When Ni3Ge (nickel germanide) (space group Pmmn) is calculated with r2SCAN, the lattice parameter a is 4.065 angstrom, the unit cell dimension b is 5.072 angstrom, the unit-cell edge length c is 4.278 angstrom, the volumetric mass density is 9.366 g/cm^3, the mean nearest-neighbour distance is 2.465 angstrom and the shortest nearest-neighbor distance is 2.464 angstrom. When Pd9Cu2Zn (space group P4/mmm) is calculated with r2SCAN, the lattice parameter a is 3.860 angstrom and the unit-cell edge length c is 11.48 angstrom. When Sr2OsH6 (space group Fm-3m) is calculated with r2SCAN, the lattice parameter a is 7.617 angstrom. When C substituting for N (site 3 of 3) in Sc3Al2N5 (space group R-3m) (1 in 20) is calculated with r2SCAN, the lattice parameter a is 3.082 angstrom, the unit-cell edge length c is 37.36 angstrom, the average nearest-neighbor distance at the 6-coordinate dopant site is 2.168 angstrom and the lattice volume change on a per-atom basis is 0.696 %. When stannite Cu2CdSnS4 (space group I-42m) is calculated with r2SCAN, the lattice parameter a is 5.587 angstrom and the unit-cell edge length c is 10.87 angstrom. Measurements on it find a = 5.59 Å. We ran HSE06 on MgCdTe2 (magnesium cadmium telluride) (space group Cm) and found that its lattice parameter a is 15.28 angstrom, its unit cell dimension b is 4.612 angstrom and its unit-cell edge length c is 7.964 angstrom. We ran HSE06 on a gallium dopant on an aluminum site in MgAl2Se4 (magnesium aluminum selenide) (space group P-42m) (1 in 8) and found that its lattice parameter a is 5.463 angstrom, its unit-cell edge length c is 5.954 angstrom, its average nearest-neighbor distance at the 4-coordinate dopant site is 2.434 angstrom and its lattice volume change on a per-atom basis is 0.104 %. We ran r²SCAN+D3(BJ) on a zinc dopant on an indium site in Ga7InSe6S2 (space group P3m1) (1 in 4) and found that its lattice parameter a is 3.742 angstrom, its unit-cell edge length c is 31.73 angstrom, its average nearest-neighbor distance at the 4-coordinate dopant site is 2.431 angstrom and its lattice volume change on a per-atom basis is -1.254 %. When the Hf-Ga-Al compound HfGa2Al3 (space group P-4m2) is calculated with r2SCAN, the lattice parameter a is 4.028 angstrom, the unit-cell edge length c is 6.578 angstrom, the volumetric mass density is 6.205 g/cm^3, the mean nearest-neighbour distance is 2.619 angstrom and the average distance between Hf and its 12 nearest neighbours is 2.856 angstrom. We ran r2SCAN on Mo substituting for Ta in Ta4V3Rh (space group P4/mmm) (1 in 16) and found that its lattice parameter a is 4.435 angstrom, its unit-cell edge length c is 6.309 angstrom, its average nearest-neighbor distance at the 8-coordinate dopant site is 2.693 angstrom and its lattice volume change on a per-atom basis is -0.490 %. We ran r2SCAN on LaTi2Ir2 (space group I4/mmm) and found that its lattice parameter a is 4.300 angstrom and its unit-cell edge length c is 10.84 angstrom. When a rhenium dopant on a niobium site in ilmenite-type lithium metaniobate (space group R-3) (1 in 8) is calculated with r2SCAN, the lattice parameter a is 5.199 angstrom, the unit-cell edge length c is 14.19 angstrom, the average nearest-neighbor distance at the 6-coordinate dopant site is 1.977 angstrom and the lattice volume change on a per-atom basis is -0.639 %. We ran PBEsol on a fluorine dopant on an oxygen site in europium(II) molybdate (EuMoO4) (space group C2/c) (1 in 16) and found that its lattice parameter a is 7.697 angstrom, its unit cell dimension b is 11.38 angstrom, its unit-cell edge length c is 5.415 angstrom, its mean dopant–nearest-neighbour distance is 2.069 angstrom and its lattice volume change on a per-atom basis is -1.653 %. We ran PBEsol on YMn2B2 (yttrium manganese boride) (space group I4/mmm) and found that its lattice parameter a is 3.428 angstrom, its unit-cell edge length c is 9.818 angstrom, its volumetric mass density is 6.343 g/cm^3, its mean nearest-neighbour distance is 2.233 angstrom and its shortest nearest-neighbor distance is 2.113 angstrom. When Pt substituting for Al (6-fold site) in delta-Al3Ni2 (space group P-3m1) (1 in 18) is calculated with r2SCAN, the lattice parameter a is 4.024 angstrom, the unit-cell edge length c is 4.860 angstrom, the average nearest-neighbor distance at the 6-coordinate dopant site is 2.524 angstrom and the lattice volume change on a per-atom basis is 0.858 %. When In3Al2P3Sb2 (space group R3m) is calculated with r2SCAN, the lattice parameter a is 4.239 angstrom, the unit-cell edge length c is 52.19 angstrom, the volumetric mass density is 4.508 g/cm^3, the mean nearest-neighbour distance is 2.538 angstrom and the shortest nearest-neighbor distance is 2.358 angstrom.